Computed values

Ba₂TiSnO₆ [Fm3̄m] (-0.8% biaxial strain in the (001) plane) was studied in PBE, where its calculated band gap equals 3.11 eV. monoclinic Ba₂BiTaO₆ (-0.5% biaxial strain in the (001) plane) was studied in PBE0@PBE, where its calculated band gap equals 4.20 eV. In experiments on Ba2BiTaO6 (R-3), the band gap is 3.2 eV (film, 40 nm, optical absorption). TiO2 [Fd-3m] was studied in r2SCAN0, where its calculated band gap equals 5.89 eV. In the lab, TiO2 (phase not stated) shows a band gap of 3.1 eV (298 K). Within LDA, Ruddlesden-Popper Ba2PbO4 [I4/mmm] is found to have a calculated band gap of 1.20 eV. In the lab, it shows a band gap of 1.7 eV (tetragonal, powder). Within PBE, a sheet of Ge2PtS3Se3 (+0.5% biaxial strain in its plane) is found to have a calculated band gap of 0.60 eV. Within GFN1-xTB (tight binding), InB₅As₆ [Amm2] (remark: doubtful: it relaxed to a cell whose proportions differ from the given one's by over 8%) is found to have a calculated band gap of 0.00 eV. AlB₃N₄ [Imm2] (at 1 GPa) was studied in r2SCAN, where its calculated band gap equals 2.97 eV. Within HSE06@PBE, PbSrZr₂O₆ [Amm2] (on the lattice of BaSrZr2O6) is found to have a calculated band gap of 4.95 eV. Within HSE06@PBE, WMoS2Se2 [P-6m2] (+0.5% biaxial strain in the (0001) plane) is found to have a calculated band gap of 1.26 eV. In experiments on WMoS2Se2 (alloy, P63/mmc), the optical gap is 1.74 eV (nanostructure, UV-Vis absorbance). Li₇NbO₆ [R3] was studied in r2SCAN+SOC, where its calculated band gap equals 4.26 eV. TiAs [P6₃/mmc] (-1.5% uniaxial strain along [1-100], other dimensions held) was studied in LDA+SOC, where its calculated band gap equals 0.00 eV. CoNiGeSi [P2₁] (+3% uniaxial strain along [010]) was studied in PBEsol, where its calculated band gap equals 0.00 eV. chalcopyrite CuGaTe₂ was studied in LAK, where its calculated band gap equals 1.00 eV. When it is measured, the band gap is 1.23 eV (chalcopyrite). IrRhAl₂ [P4/mmm] (+2% biaxial strain in the (001) plane, other dimensions held) was studied in PBEsol, where its calculated band gap equals 0.00 eV. Within r2SCAN+rVV10, ScTaO₄ [Cmc2₁] is found to have a calculated band gap of 3.87 eV. KBiHf₂O₆ [Amm2] (at 8 GPa) was studied in PBE0@PBE, where its calculated band gap equals 6.07 eV.